thortveitite-type Y2Si2O7
functional: HISS
calculated widest gap near the Fermi level: 7.546 eV
calculated gap between filled and empty levels: 7.546 eV

Zn3Ta2O8 (space group C2/c)
functional: HISS
calculated widest gap near the Fermi level: 6.383 eV
calculated gap between filled and empty levels: 6.383 eV
measured: band gap = 4.5 eV (powder, UV-Vis diffuse reflectance)

ordered In0.25Ga0.75N (space group I-42m, No. 121)
functional: DFT-HSE06
calculated widest gap near the Fermi level: 2.171 eV
calculated gap between filled and empty levels: 2.171 eV
measured: In0.25Ga0.75N (alloy, wurtzite, P63mc): band gap = 2.71 eV (film, spectroscopic ellipsometry)

MgAg2SnTe4 (space group I-4), Si substituting for Sn, 1 in 5
functional: DFT (LDA)
calculated widest gap near the Fermi level: 0.240 eV
calculated gap between filled and empty levels: 0.240 eV

ordered CuGa0.5Al0.5Se2 (space group I-42m, No. 121), tin dopant on an aluminum site, 1/5 substitution
functional: DFT-HSE06
remark: doubtful
calculated widest gap near the Fermi level: 0.396 eV
measured: undoped CuGa0.5Al0.5Se2 (alloy): band gap = 2.21 eV (single crystal, 10 K, from A exciton series, wavelength-modulated reflectivity)

Sr3Sc2O6 (space group I4/mmm, No. 139)
functional: DD-r²SCANH
calculated widest gap near the Fermi level: 4.938 eV
calculated gap between filled and empty levels: 4.938 eV

CsInBr2 (space group C2/c, No. 15), neutral indium-site vacancy, 32-atom simulation cell
functional: DFT-HSE06
calculated widest gap near the Fermi level: 2.372 eV
calculated gap between filled and empty levels: 0.000 eV

CaWO4 (space group C2/c)
functional: DFT-HSE06
calculated widest gap near the Fermi level: 5.591 eV
calculated gap between filled and empty levels: 5.591 eV